Computed values

Within HSE06, B5N4P (I-4m2) is found to have a theoretical minimum direct band gap of 2.413 eV.
MgZn2O3 (P3m1) (+4.5% biaxial strain in the (0001) plane) was studied in r2SCAN, where its volume equals 12.5 Å³/atom.
cubic ZrO2 was studied in SevenNet-l3i5 (machine-learned potential), where its volume equals 11.4 Å³/atom. In experiments on it, the volume is 11.34 Å³/atom (diffraction).
Ca3Sb2S4Te2 (R-3m) (-0.75% biaxial strain in the (0001) plane) was studied in MACE-MPA-0+D3(BJ) (machine-learned potential), where its frequency of the lowest Γ-point optical mode (negative values denote imaginary frequencies) equals 30.93 1/cm.
cubic Rh3Al (Pm-3m, cubic) was studied in r2SCAN, where its electrical resistivity at 300 K equals 19.2 μΩ cm.
CdZn3Te2Se2 (Pmm2) was studied in MACE-MPA-0 (machine-learned potential), where its bulk modulus B0 equals 47 GPa.
monoclinic ordered In0.4Al0.6P0.8Sb0.2 (Cm, monoclinic) was studied in r²SCAN-L (remark: doubtful), where its hole effective mass (harmonic mean over directions) equals 0.282 m_e.
MgV2F6 (C2/m) was studied in HSE06+D3(BJ) (remark: not the ground state), where its magnetization M equals 0.67 μB/atom.